Computed values

[PBE+D3(BJ)] phosphorus (P) [Cmce], under biaxial strain of +1.6% in the (010) plane: density of states within about 0.2 eV of the Fermi level = 0.040 states/eV per atom, energy relative to the unstrained cell = 4.470 meV/atom, mean in-plane stress, positive in tension = 2.529 GPa
[PW91] Zn6SSe3Te2 [P3m1], under 3 GPa pressure: mean electron mass = 0.10 electron masses
[DFT-r2SCAN] cubic double perovskite Ba2BiSbO6, under biaxial strain of +1.2% in the (001) plane: density = 7.244 g/cm³, mean distance to the nearest neighbour = 2.237 Å, shortest distance from O to its first shell of neighbours = 1.984 Å, longest distance from O to its first shell of neighbours = 2.011 Å, strain normal to the (001) plane = -0.625 %
[DFT (LDA)] ordered In0.5Ga0.5P0.5As0.5 [Pmm2], +2.4% axial strain in the [010] direction: lowest optical phonon at the zone centre (negative if imaginary) = 68.10 cm⁻¹
[PET-MAD-S 1.6+D3(BJ) (machine-learned potential)] sodium lutetium sulfide (NaLuS2) [R-3m]: volume = 21.1 Å³ per atom [lab value: volume 21.49 Å³/atom (293 K, diffraction)]
[DFT-PBE] Ta4MoS10, sheet: lattice constant a = 3.311 Å, lattice constant b = 28.73 Å, mean distance to the nearest neighbour = 2.458 Å, height between the outermost atoms = 3.157 Å, shortest distance from S to its first shell of neighbours = 2.427 Å, longest distance from S to its first shell of neighbours = 2.498 Å
[SevenNet-l3i5 (machine-learned potential)] GdGa2AlO6 [Cm]: lowest optical phonon at the zone centre (negative if imaginary) = 64.77 cm⁻¹
[DFT-PBEsol] WVS4, nanosheet, in-plane strain: -3%, biaxial: density of states within about 0.2 eV of the Fermi level = 0.614 states/eV per atom, energy relative to the unstrained cell = 27.76 meV/atom, mean in-plane stress, positive in tension = -4.998 N/m
[SevenNet-l3i5 (machine-learned potential)] ordered In0.5Ga1.5NAs [Pm], under 12 GPa pressure: volume = 16.1 Å³ per atom
[DFT-PBE] Ta4Ge3C [Pm]: density of states within about 0.2 eV of the Fermi level = 0.510 states/eV per atom
[DFT-PBE] GeSiO4 [F-43m]: theoretical smallest direct gap = 4.068 eV
[PET-OMat-S (machine-learned potential)] B2 iron monoaluminide, under biaxial strain of -0.8% in the (001) plane (remark: without LO-TO splitting): top optical phonon = 348 cm⁻¹
[DFT-PBEsol] manganese(II) bromide (MnBr2), nanosheet, constrained to the FeBr2 lattice: net moment = 1.67 μB per atom
[DFT (LDA)] Ge7Sn [P3m1]: energy of formation = 0.04 eV per atom
[HSE06@PBE] ordered MgGe0.5Si0.5O3 [Cc], +3.6% axial strain in the [010] direction: theoretical smallest direct gap = 5.562 eV
[DFT (LDA)] Ba2TiSnO6 [P4/mmm], under biaxial strain of -2% in the (110) plane: volume = 12.7 Å³ per atom
[DFT-PBEsol] rock-salt BaS [Fm-3m], +1% biaxial strain in the (001) plane: density = 4.297 g/cm³, mean distance to the nearest neighbour = 3.171 Å, shortest distance from S to its first shell of neighbours = 3.171 Å, longest distance from S to its first shell of neighbours = 3.213 Å, strain normal to the (001) plane = -0.313 % [lab value: unstrained BaS (Fm-3m): density 4.25 g/cm³]
[DFT-PBE] antifluorite Rb2S [Fm-3m], -1% biaxial strain in the (001) plane: volume = 39.0 Å³ per atom [lab value: unstrained Rb2S (Fm-3m): volume 37.31 Å³/atom (diffraction)]
[HSE06@PBE] Ba2LaNbS6 [C2/m]: theoretical band gap = 1.86 eV
[DFT-PBE] NbMnB2 [Amm2], spin-restricted: density of states within about 0.4 eV of the Fermi level = 0.859 states/eV per atom, energy relative to the ferromagnetic start = 191.8 meV per Mn atom
[DFT-r2SCAN] TiPtSi [Pnma]: longest distance from Ti to its first shell of neighbours = 3.368 Å
[DFT (LDA)] GeSb4S4 [P-3m1]: shear modulus (Hill average) = 32.76 GPa, Young's modulus (Hill average) = 81.20 GPa, elastic constant C11 = 114.2 GPa, elastic constant C12 = 32.90 GPa, elastic constant C13 = 35.63 GPa, elastic constant C33 = 56.53 GPa
[PET-OMat-S+D3(BJ) (machine-learned potential)] lithium manganese(III) oxide (LiMnO2) [Pmmn], under biaxial strain of +0.5% in the (010) plane: volume = 9.4 Å³ per atom [lab value: unstrained LiMnO2 (Pmmn): volume 9.17 Å³/atom (diffraction)]
[SevenNet-l3i5 (machine-learned potential)] WC-type VN [P-6m2] (remark: without LO-TO splitting): top optical phonon = 486 cm⁻¹